First-principles data

According to GFN1-xTB (tight binding), a neutral Nb-on-W antisite (site 2 of 2) in MoW$_{2}$NbS$_{8}$ in No. 156 (36-site supercell) has a density of states within about 0.4 eV of the Fermi energy of 0.376 states/eV per atom.
According to PBE, Sr2OsH6 in Fm-3m has an effective mass of electrons of 0.77 mₑ.
According to PBEsol, B substituting for C (site 2 of 3) in Zr4VC5 in R-3m (20% B) has a density of states within about 0.4 eV of the Fermi energy of 0.343 states/eV per atom.
According to LDA, a neutral Si monovacancy (next to 1 Ge, 3 Mo, 2 Nb and 4 Si) in Mo$_{2}$Nb$_{2}$Ge$_{3}$Si$_{5}$ in No. 38 (36-site supercell) has a density of states within about 0.4 eV of the Fermi energy of 0.417 states/eV per atom.
At the PET-OMat-S (machine-learned potential) level, PtIr$_{3}$ in No. 221 shows a V/N of 14.8 A^3/atom.
According to WC, MoV$_{3}$O$_{6}$ in No. 146 (remark: doubtful) has a total magnetic moment per atom of 0.30 Bohr magnetons per atom.
Experimentally, PbS0.5Se0.5 (alloy, Fm-3m) has a band gap of 0.33 eV (300 K). At the HSEsol level, Pb2SSe in P4/mmm shows a computed E$_{g}$^dir of 0.533 eV.
According to EAM (force field), Al3Ag in Pm-3m has a VRH shear modulus G of 27.50 GPa, a Young's modulus E in the Hill approximation of 75.31 GPa, a mixing enthalpy (reference states: Ag and Al, both in space group Fm$\bar{3}$m) of -29.72 meV per atom, a polycrystalline Poisson's ratio ν (Hill average) of 0.369, a polycrystalline P-wave velocity of 5.319 km s⁻¹ and a polycrystalline transverse sound velocity of 2.420 km s⁻¹.
At the PBE level, Sn$_{2}$GeSeTe$_{2}$ in No. 156 shows a Debye temperature Θ$_{D}$ from the average sound velocity of 194.2 K.
According to r2SCAN, ZnBaOSe in No. 6 has a ΔH$_{f}$ of -1.87 eV/atom.
At the PBEsol level, ordered Sn$_{0.25}$Ge$_{0.75}$ in No. 156 shows a V/N of 25.7 A^3/atom.
In the lab, InSe (P-6m2) shows an optical gap of 1.9 eV (film, 2 layers, 300 K, photoluminescence). According to HSE06@PBE, a 2D sheet of ε-indium(II) selenide in No. 187 (N = 3 layers) has a computed bandgap of 1.31 eV.
According to HSE03, a 2D sheet of Pt$_{2}$SnS$_{6}$ has an electron affinity χ of 4.43 eV.
At the rVV10 level, a sheet of Hf2S3Se in Cm (2 layers) shows an ionization energy of 6.04 eV.
According to PBEsol, Sn substituting for Sb in half-Heusler CoNbSb in No. 216 (1 of 8 replaced) has a lattice constant a of 5.898 Å, an average distance from the impurity site to the 4 nearest atoms of 2.592 Å and a relative variation of the volume per atom of -0.036 %.
According to PBEsol, a neutral N monovacancy (site 8 of 8) in ordered Ge$_{0.5}$Si$_{2.5}$N$_{4}$ in No. 6 (28-atom simulation cell, with respect to the elemental phases) (remark: doubtful) has a formation energy E$_{f}$ of 5.62 eV.
According to PBE, Fe substituting for Si in ordered Ge$_{0.5}$Si$_{0.5}$O$_{2}$ in No. 20 (1 of 4 replaced) (remark: doubtful: it includes the strain energy of another functional's geometry) has a substitution energy E$_{sub}$ of 5.60 eV.
At the HSE06@PBE level, the (11-20) surface of CsBrF6 in R-3 (4.0 Å film) shows a computed E$_{g}$^dir of 4.981 eV.
At the PBE+D4 level, neutral v_Te (site 3 of 3) in Cd₈SSeTe₆ in Pmm2 (supercell of 32 atoms) shows a computed largest gap near E$_{F}$ of 0.973 eV and a computed ε(lowest unoccupied) − ε(highest occupied) of 0.973 eV.
At the revPBE level, a neutral Zr monovacancy in ordered Hf$_{0.5}$Zr$_{0.5}$Mo$_{2}$ in No. 216 (24-site supercell) shows a density of states within about 0.4 eV of the Fermi energy of 0.788 states/eV per atom.
At the mBJ level, N substituting for O (4-fold site) in ordered In$_{0.5}$Al$_{1.5}$O$_{3}$ in No. 146 (16.7% N doping) shows a computed ε(lowest unoccupied) − ε(highest occupied) of 3.052 eV.
At the PBE level, a 2D sheet of Sn$_{2}$GeSe$_{6}$ shows an ionization energy of 5.86 eV.
At the PBEsol+D3(BJ) level, Cd substituting for Al in AlZn$_{2}$CuSe$_{4}$ in No. 121 (1 of 4 replaced) (remark: doubtful: it includes the strain energy of another functional's geometry) shows a substitution energy E$_{sub}$ of 1.64 eV.
According to WC, a 2D sheet of FeVBr$_{6}$ in No. 146 (1-layer) (remark: not the ground state; doubtful: it includes the strain energy of another functional's geometry) has a ΔH$_{f}$ of -0.90 eV/atom.
At the HSEsol level, a (11$\bar{2}$0)-oriented TiSiC$_{2}$ surface in No. 156 (d$_{slab}$ = 4.9 Å) shows an electron affinity χ of 3.48 eV.
According to PBEsol, Pb substituting for Ga (next to 4 N) in AlGaNP in No. 156 (12.5% Pb doping) (remark: doubtful: the moment doesn't fit the electron count, so bands are partly filled on this k-mesh) has a total magnetization of the cell of 0.572 μ_B and a largest local spin magnetic moment μ$_{spin}$ of 0.085 μ_B.
At the revPBE level, a neutral Mo-on-W antisite (site 3 of 3) in ordered W$_{0.75}$Mo$_{0.25}$O$_{3}$ in No. 99 (32-atom simulation cell, with respect to the elemental phases) (remark: doubtful: it includes the strain energy of another functional's geometry) shows a formation energy E$_{f}$ of 0.80 eV.
According to PBE+D3(BJ), BiSb$_{3}$Te$_{6}$ in No. 8 has a mean interlayer d-spacing of 6.199 Å.
At the SCAN level, a neutral C monovacancy (next to 4 Hf and 2 Ta) in TaHfC$_{2}$ in No. 123 (32-atom simulation cell, with respect to the elemental phases) (remark: doubtful: it includes the strain energy of another functional's geometry) shows a formation energy E$_{f}$ of 1.48 eV.
At the LDA level, a (11$\bar{2}$0)-oriented Cu$_{2}$Au surface in No. 164 (d$_{slab}$ = 6.8 Å) shows a specific surface energy of 1.60 J m-2.
According to PBE, a 2D sheet of stannic sulfide has a lattice constant a of 3.699 Å, a nearest-neighbor distance averaged over all atoms of 2.598 Å, an out-of-plane distance between the outermost atoms of 2.957 Å and an average nearest-neighbor distance around S (CN = 3) of 2.598 Å.
When bulk BaO (Fm-3m) is measured, the band gap is 3.9 eV. According to HSE06@PBE, a (001)-oriented rock-salt baria surface in No. 225 (d$_{slab}$ = 14.0 Å) has a computed bandgap of 3.34 eV.